We ran HSE06 on ordered AgTa₀.₅Nb₀.₅O₃ (R3, rhombohedral) (+3% (0001) biaxial strain) and found that its theoretical band gap is 3.49 eV.

When ordered Zr₀.₅Ti₀.₅Si (Pmmn, orthorhombic) is calculated with PW91, the theoretical band gap is 0.00 eV.

We ran GGA-PBEsol on C₃Si₇ (Imm2, orthorhombic) and found that its theoretical band gap is 0.00 eV.

We ran GGA-PBEsol on ordered Ba₀.₅Sr₀.₅TiO₃ (P4/mmm, tetragonal) and found that its theoretical band gap is 1.74 eV. Experiment gives Ba0.5Sr0.5TiO3 (alloy, Pm-3m) a band gap of 3.46 eV (film, optical absorption edge).

When ordered Hf₀.₇₅Zr₀.₂₅Se₂ (C2/m, monoclinic) ((100) biaxial strain, ε_∥ = +2%, ε_⊥ = 0) is calculated with HSE06, the theoretical band gap is 1.22 eV.

When NaInI₂O₆ (Pc, monoclinic) (+1.5% (001) biaxial strain) is calculated with GGA-PBE, the theoretical band gap is 0.85 eV.

We ran rev-vdW-DF2 on GeBiSbSe₄ (R3m, rhombohedral) (constrained to the SnBiSbSe₄ lattice) and found that its theoretical band gap is 0.28 eV.

We ran B3LYP on AsNbS₄ (I-4, tetragonal) and found that its theoretical band gap is 0.96 eV.